Task: estimate the HISS+SOC result for monoclinic CuAuBi₂Te₆ (Cm) (+2.4% uniaxial strain along [001]) (remark: doubtful: the gap is so narrow that the bands may be crossed or inverted).
Answer: calculated minimum vertical band gap 0.142 eV

Task: estimate the HISS result for monoclinic Ca₄SbBr₅ (C2/m) (+1.5% uniaxial strain along [010]).
Answer: calculated minimum vertical band gap 2.571 eV

Q: What does PBEsol give for rhombohedral Cs₄RbCuSb₂ (R-3m) (+2% uniaxial strain along [1-100])?
A: The calculated minimum vertical band gap is 1.047 eV.

Task: estimate the HSE06@PBE result for KLaSn2O6 (I-42m).
Answer: calculated minimum vertical band gap 3.353 eV

Q: What does GW (G0W0 from HSE06) give for trigonal ordered In₀.₅Al₀.₅Sb₀.₅As₀.₅ (P3m1)?
A: The calculated minimum vertical band gap is 0.867 eV.

Experimentally, SrCu2O2 (I41/amd) has a band gap of 3.3 eV (298 K).
Q: What does HSE06 give for tetragonal SrCu₂O₂ (I4₁/amd)?
A: The calculated minimum vertical band gap is 3.259 eV.

As measured, BaAl2O4 (P63) has an optical gap of 6.5 eV (roughly, at 10 K, by ultraviolet excitation spectroscopy, on a powder).
Q: What does B3PW91 give for BaAl2O4 (P6322) (+1.2% uniaxial strain along [0001])?
A: The calculated minimum vertical band gap is 6.134 eV.

Task: estimate the GW (G0W0 from HSE06) result for Bi3S3O2 (I4/mmm) (at 3 GPa).
Answer: calculated minimum vertical band gap 0.822 eV

Task: estimate the r²SCAN+D3(BJ) result for rhombohedral fluorine (R-3m) (at 6 GPa) (remark: doubtful: two programs disagree under rVV10).
Answer: calculated minimum vertical band gap 2.839 eV

Task: estimate the SCAN+rVV10 result for trigonal ZrSe₂O₆ (P-3m1) (+1.5% biaxial strain in the (0001) plane).
Answer: calculated minimum vertical band gap 4.523 eV

Q: What does HSE06+D3 give for monoclinic C₂₀H₈N₂S₄ (P2₁/c) (at 1 GPa)?
A: The calculated minimum vertical band gap is 2.623 eV.

Task: estimate the SOGGA result for Sr2SiGeH12 (R-3m) (+1.2% biaxial strain in the (0001) plane).
Answer: calculated minimum vertical band gap 2.033 eV

Q: What does HSE06 give for monoclinic K₄InBrCl₄ (Cm)?
A: The calculated minimum vertical band gap is 4.053 eV.

Q: What does LDA give for triclinic PdS₆Br₂ (P-1) (-0.5% uniaxial strain along [001])?
A: The calculated minimum vertical band gap is 0.822 eV.

Q: What does HSE06 give for rhombohedral NaBrF₂ (R-3m)?
A: The calculated minimum vertical band gap is 3.334 eV and the median ħω of optical transitions is 10.93 eV.

Q: What does HSE06@PBE give for orthorhombic ordered Ba₀.₅Sr₀.₅ZrO₃ (Amm2)?
A: The calculated minimum vertical band gap is 5.466 eV.